Calculated properties

Formula	Symmetry	System	measured	Functional	Remark	Result
PtPdGeSi	P4mm	-	-	GGA-PBEsol	-	average volume per atom 14.9 A^3/atom
ScCl3	R-3	+4.5% biaxial strain in the (0001) plane, other dimensions held	-	PET-OMat-S+D3(BJ) (machine-learned potential)	-	E_strained − E_unstrained 18.20 meV atom⁻¹; mean in-plane normal stress in the tension-positive convention 2.319 GPa
HfSi2	#225	-	-	GGA-PBE	-	density of electronic states g(E) within roughly 0.2 eV on either side of the Fermi level 0.752 states/eV per atom; mean Fermi speed 5.187 10⁵ m/s
vacancy-ordered double perovskite Cl6K2Ti	#225	+0.8% uniaxial strain along [110]	unstrained Cl6K2Ti (Fm-3m): density = 2.4 g/cm³ (298 K)	GGA-PBEsol	-	calculated density 2.444 g/cm3; mean nearest-neighbour distance 2.578 angstrom; minimum first-shell coordination distance d_min of Ti 2.331 angstrom; maximum first-shell bond length around titanium 2.335 angstrom; mean transverse normal strain -0.217 %
Cd3SSe2	#146	+3% biaxial strain in the (0001) plane	-	r²SCAN	-	direction-averaged hole mass m_h (harmonic mean) 0.294 m0; E_strained − E_unstrained 12.05 meV atom⁻¹; mean in-plane normal stress in the tension-positive convention 2.417 GPa
CCaO3	#62	-1.6% biaxial strain in the (001) plane	-	HSE06@PBE	-	calculated band gap 6.95 eV
F12Fe3K2Sn	#12	-	-	r²SCAN	-	magnetic moment per atom 0.22 μ_B/atom
α-Cr	-	-	bulk modulus = 200 GPa (bcc, powder, 300 K, XRD compression curve in DAC)	GGA-PBEsol	-	bulk modulus K 284 GPa
SnSb2Te4	-	sheet	-	GGA-PBEsol	-	cell length a 4.279 angstrom; mean nearest-neighbour distance 3.032 angstrom; vertical height h between the lowest and highest atoms 11.00 angstrom
Cd7SSe2Te4	#8	+1.6% biaxial strain in the (001) plane	-	SevenNet-0 (machine-learned potential)	-	average volume per atom 33.2 A^3/atom
GaNbO4	#26	-	-	GGA-PBE	-	ΔH_f -2.25 eV atom⁻¹
BaZrO2Se	P4/mmm	at 5 GPa	-	r²SCAN	without LO-TO splitting	maximum zone-center phonon frequency (no LO-TO splitting) 360 1/cm
Pb4SiSn	#156	at 4.5 GPa	-	PET-MAD-S 1.6 (machine-learned potential)	-	average volume per atom 33.0 A^3/atom
F5InOSb	#12	-	-	HSE06@PBE	-	calculated minimum direct energy gap 1.790 eV
HfNb2O9Pb3	#65	+1.2% biaxial strain in the (001) plane	-	GGA-PBE	-	average volume per atom 14.2 A^3/atom
wurtzite TeZn	#186	-3% uniaxial strain along [0001], other dimensions held	-	GGA-PBEsol	-	E_strained − E_unstrained 9.687 meV atom⁻¹
Ge4Ir3Pt	#6	-	-	GGA-PBE	-	ΔH_f -0.32 eV atom⁻¹
NiCuAl3	P3m1	-	-	LDA	doubtful: it includes the strain energy of another functional's geometry	ΔH_f -0.46 eV atom⁻¹
CoRh	#166	+2% uniaxial strain along [11-20]	-	GGA-PBE	-	magnetic moment per atom 1.18 μ_B/atom
NbVO5	Cm	+0.8% biaxial strain in the (001) plane	-	rSCAN	doubtful	m_e* 1.28 m0
CoGa3	#136	-0.5% uniaxial strain along [001]	-	GGA-PBEsol	doubtful: the average over energy may be far from the value at the Fermi level itself, and can even change the other way	density of electronic states g(E) within roughly 0.4 eV on either side of the Fermi level 0.339 states/eV per atom
ZnGePAs	P3m1	-	-	MACE-MPA-0 (machine-learned potential)	-	average volume per atom 22.0 A^3/atom
InSc2AlN4	P-4m2	+1.5% biaxial strain in the (001) plane, other dimensions held	-	LDA	-	E_strained − E_unstrained 6.369 meV atom⁻¹; mean in-plane normal stress in the tension-positive convention 5.022 GPa
CuRh	#51	-2.4% uniaxial strain along [010]	-	GGA-PBE	-	average volume per atom 13.2 A^3/atom